Computed values

formula, space group, case, functional, remark, result, measured
rock-salt YP, -, -, DFT-PBE, -, a-axis lattice constant 5.669 angstrom; D_calc 4.372 g/cm3; average nearest-neighbor distance ⟨d_NN⟩ 2.834 angstrom, "a = 5.661 Å (X-ray diffraction), density 4.388 g/cm³ (X-ray)"
Pt2S2SeTe, C2/m, +1% uniaxial strain along [010], r²SCAN+D3(BJ), -, a-axis lattice constant 12.49 angstrom; lattice parameter b 3.732 angstrom; length of lattice vector c 12.73 angstrom; D_calc 8.473 g/cm3; average nearest-neighbor distance ⟨d_NN⟩ 2.450 angstrom; d_min(Te–first shell) 2.626 angstrom, -
V2NiK2O7, "P2, monoclinic", -, PBE+U, -, a-axis lattice constant 8.630 angstrom; lattice parameter b 5.643 angstrom; length of lattice vector c 8.635 angstrom; angle β between the conventional lattice vectors a and c 91.70 °, -
K2CrMnF8, P21/c, -, PBE+U, -, a-axis lattice constant 6.036 angstrom; lattice parameter b 7.709 angstrom; length of lattice vector c 7.715 angstrom; angle β between the conventional lattice vectors a and c 91.00 °, -
α-V2O5, Pmmn, -, DFT-PBEsol, -, a-axis lattice constant 3.543 angstrom; lattice parameter b 11.59 angstrom; D_calc 3.450 g/cm3; average nearest-neighbor distance ⟨d_NN⟩ 1.696 angstrom, "a = 3.571, b = 11.544, c = 4.383 Å (diffraction, on the paper's own axes), density 3.35 g/cm³ (298 K)"
Ca2TiMnO6, P4/mmm, -, DFT (LDA), not the ground state, a-axis lattice constant 3.755 angstrom; length of lattice vector c 7.453 angstrom; D_calc 4.407 g/cm3; average nearest-neighbor distance ⟨d_NN⟩ 2.003 angstrom; d_min(O–first shell) 1.814 angstrom; maximum first-shell bond length around oxygen 1.912 angstrom, -
MnMgSeTe, "Pm, monoclinic", -, DFT-PBEsol, -, a-axis lattice constant 6.870 angstrom; lattice parameter b 3.947 angstrom; length of lattice vector c 6.875 angstrom; D_calc 5.406 g/cm3; average nearest-neighbor distance ⟨d_NN⟩ 2.738 angstrom; angle β between the conventional lattice vectors a and c 109.6 °, -
AlY3N4, "P-43m, cubic", -, DFT-PBE, -, a-axis lattice constant 5.059 angstrom; D_calc 4.484 g/cm3; average nearest-neighbor distance ⟨d_NN⟩ 2.094 angstrom, -
Y2GeO5, "C2/c, monoclinic", -, DFT-PBEsol, -, a-axis lattice constant 14.86 angstrom; lattice parameter b 6.799 angstrom; length of lattice vector c 10.39 angstrom; D_calc 4.926 g/cm3; average nearest-neighbor distance ⟨d_NN⟩ 1.918 angstrom; angle β between the conventional lattice vectors a and c 121.9 °, "b = 6.829 Å (300 K, powder XRD, on the paper's own axes); Y2GeO5 (phase not stated): density 4.83 g/cm³"
AlIn2Sc2N5, "R3m, rhombohedral", +0.8% biaxial strain in the (0001) plane, DFT-PBEsol, -, a-axis lattice constant 3.188 angstrom; length of lattice vector c 38.53 angstrom; D_calc 6.118 g/cm3; average nearest-neighbor distance ⟨d_NN⟩ 2.223 angstrom; d_min(Sc–first shell) 2.225 angstrom; maximum first-shell bond length around scandium 2.252 angstrom, -
Sn2SrPbO6, "P-6m2, hexagonal", -, DFT (r2SCAN), -, a-axis lattice constant 5.681 angstrom; length of lattice vector c 5.440 angstrom; D_calc 6.860 g/cm3; average nearest-neighbor distance ⟨d_NN⟩ 2.233 angstrom; d_min(Sn–first shell) 2.079 angstrom; maximum first-shell bond length around tin 2.084 angstrom, -
ScB2N3, "Cm, monoclinic", +0.5% biaxial strain in the (001) plane, DFT-PBE, -, a-axis lattice constant 10.87 angstrom; lattice parameter b 2.702 angstrom; length of lattice vector c 7.464 angstrom; D_calc 3.386 g/cm3; average nearest-neighbor distance ⟨d_NN⟩ 1.588 angstrom; d_min(Sc–first shell) 1.991 angstrom, -
PbSi3C4, "P3m1, trigonal", -, DFT-PBEsol, -, a-axis lattice constant 3.230 angstrom; length of lattice vector c 10.72 angstrom; D_calc 5.821 g/cm3; average nearest-neighbor distance ⟨d_NN⟩ 1.915 angstrom, -
Cu12NiLa, "Fm-3c, cubic", -, DFT-PBE, -, a-axis lattice constant 11.59 angstrom, -
MnFe2Ni9, Cmmm, +1.5% biaxial strain in the (100) plane, DFT-PBEsol, -, a-axis lattice constant 4.897 angstrom; lattice parameter b 15.06 angstrom; length of lattice vector c 3.550 angstrom; D_calc 8.817 g/cm3; average nearest-neighbor distance ⟨d_NN⟩ 2.442 angstrom; d_min(Ni–first shell) 2.428 angstrom, -
NbSiC2, P3m1, -, DFT-PBEsol, -, a-axis lattice constant 3.194 angstrom; length of lattice vector c 5.505 angstrom; D_calc 4.950 g/cm3; average nearest-neighbor distance ⟨d_NN⟩ 1.952 angstrom, -